First-principles data

BeZn2S2Te [Imm2]
functional: HSE06@PBE
theoretical minimum direct band gap: 2.217 eV

Rb2NiTe2 [Immm], strained +1.5% in shear between [100] and [010]
functional: r2SCAN+rVV10
theoretical minimum direct band gap: 1.002 eV

MoSSe [P-6m2]
functional: PBE+D3(BJ)
theoretical minimum direct band gap: 0.884 eV

Bi2SeS2, sheet
functional: MS2
theoretical minimum direct band gap: 1.510 eV

YLuO3 [P3m1], +1.2% (0001) biaxial strain
functional: revTPSS
theoretical minimum direct band gap: 4.294 eV

silver metaphosphate [R3m]
functional: rev-vdW-DF2
theoretical minimum direct band gap: 1.500 eV

MgZnTe2 [P-4m2], +1% (001) biaxial strain
functional: DFT-LDA
theoretical minimum direct band gap: 1.368 eV

rutile-type ZrO2 [P42/mnm]
functional: DFT (PBE)
theoretical minimum direct band gap: 3.483 eV
experiment: ZrO2 (monoclinic, P21/c): smallest direct gap 5.3 eV (electron energy loss spectroscopy)